{"compound": "ZrFeRhGa", "space_group": "F-43m, cubic", "method": "r2SCAN", "DOS within ~0.2 eV of EF [states/eV per atom]": 0.102, "isotropic shear modulus μ (Hill approximation) [GPa]": 100.1, "E_VRH [GPa]": 256.4, "single-crystal elastic constant C11 [GPa]": 320.5, "single-crystal elastic constant C12 [GPa]": 131.5, "single-crystal elastic constant C44 [GPa]": 104.0}
{"compound": "TiNb2MoO6", "space_group": "R3, rhombohedral", "method": "MS-PBEl", "calculated VBM–CBM gap [eV]": 0.00}
{"compound": "GaAl3N3Sb", "space_group": "Cm, monoclinic", "method": "PBEsol", "E_form [eV atom⁻¹]": -0.60}
{"compound": "W2TiS5Te", "space_group": "Cm, monoclinic", "method": "PET-MAD-S 1.6+D3(BJ) (machine-learned potential)", "E_form [eV atom⁻¹]": -1.01}
{"compound": "K4AuH3", "space_group": "Fmmm, orthorhombic", "method": "r2SCAN", "remark": "doubtful", "effective mass of electrons [m_e]": 0.46}
{"compound": "inverse spinel dimagnesium titanate", "space_group": "Imma, orthorhombic", "system": "(010) biaxial strain, ε = -1.5%", "method": "PBEsol", "ΔE vs. the undeformed cell [meV/atom]": 4.868, "average in-plane stress (tensile positive) [GPa]": -4.658}
{"compound": "C2H10BN", "space_group": "P2_1/c, monoclinic", "method": "PBEsol+D3(BJ)", "effective mass of electrons [m_e]": 1.69}
{"compound": "CO2 (carbon dioxide)", "space_group": "P4_2/mnm, tetragonal", "experiment": "CO2 (Pa-3): volume 14.82 Å³/atom (150 K, diffraction)", "method": "rVV10", "remark": "doubtful: two programs disagree under rVV10", "volume per atom [Å3/atom]": 14.0}
{"compound": "PbSe2 (lead diselenide)", "space_group": "Pbcn, orthorhombic", "method": "PBEsol", "remark": "doubtful", "k (589 nm)": 1.697}
{"compound": "CoAg7", "space_group": "Fm-3m, cubic", "system": "lattice fixed to that of CoPd7", "method": "HSE12", "DOS within ~0.2 eV of EF [states/eV per atom]": 0.219, "near-EF spin polarization [%]": 0.73, "largest local spin magnetic moment μ_spin [μB]": 2.046}
{"compound": "Fe4Pd3Ni", "space_group": "I4/mmm, tetragonal", "method": "SevenNet-l3i5 (machine-learned potential)", "bulk modulus B0 [GPa]": 169}
{"compound": "NbW3SSe7", "space_group": "P3m1, trigonal", "method": "rev-vdW-DF2", "DOS within ~0.4 eV of EF [states/eV per atom]": 0.248}
{"compound": "Ba2SnTiO6", "space_group": "P4/mmm, tetragonal", "system": "input geometry: Pmm2, No. 25", "method": "HSEsol", "calculated VBM–CBM gap [eV]": 3.92}
{"compound": "CsTaCl3", "space_group": "P63/mmc", "method": "PET-OMat-S (machine-learned potential)", "bulk modulus B0 [GPa]": 26}
{"compound": "Mg2Zn4Se4TeS", "space_group": "Cm", "method": "PBEsol", "a-axis lattice constant [Å]": 7.064, "lattice parameter b [Å]": 12.25, "c [Å]": 7.061, "density [g cm⁻³]": 4.534, "mean NN distance [Å]": 2.433, "β angle of the conventional unit cell [°]": 109.6}
{"compound": "LaZnSi2", "space_group": "P2_1/m, monoclinic", "system": "+1.5% strain applied along the [100] axis", "method": "PBEsol", "DOS within ~0.2 eV of EF [states/eV per atom]": 0.362, "ΔE vs. the undeformed cell [meV/atom]": 1.180, "uniaxial stress (tension positive) [GPa]": 1.154}
{"compound": "Ge4SiC3", "space_group": "Pmm2, orthorhombic", "system": "pressurized to 2 GPa", "method": "GW (G₀W₀@HSE06)", "calculated VBM–CBM gap [eV]": 0.44}
{"compound": "MoCo2NiSi5", "space_group": "Cm", "method": "PBEsol", "DOS within ~0.2 eV of EF [states/eV per atom]": 0.156}
{"compound": "HfNbMoS6", "space_group": "R3, rhombohedral", "method": "r2SCAN+rVV10", "remark": "not the ground state; doubtful", "volume per atom [Å3/atom]": 20.5}
{"compound": "Li2PbF6", "space_group": "P-31m", "method": "LDA+U", "remark": "doubtful", "hole effective mass (harmonic mean over directions) [m_e]": 4.948}
{"compound": "VCr", "space_group": "Imma, orthorhombic", "method": "PBEsol", "volume per atom [Å3/atom]": 11.9}
{"compound": "NbSn2Se2S4", "space_group": "C2/m, monoclinic", "system": "(001) biaxial strain, ε∥ = +1.5%, ε⊥ = 0", "method": "LDA", "DOS within ~0.2 eV of EF [states/eV per atom]": 0.289}
{"compound": "MnNi5Ga6", "space_group": "Immm, orthorhombic", "system": "(001) biaxial strain, ε = -1%", "method": "HSE06", "remark": "not the ground state; doubtful: it relaxed to a cell whose proportions differ from the given one's by over 8%", "volume per atom [Å3/atom]": 12.5}
{"compound": "RuCuAl3", "space_group": "I4mm, tetragonal", "system": "+2.25% shear, axes [110] and [001]", "method": "PBEsol", "optical reflectance for 589 nm light [%]": 48.13, "refractive index n (λ = 589 nm)": 3.221, "k (589 nm)": 2.650, "refractive index n (λ = 193 nm)": 1.402, "k (193 nm)": 2.555}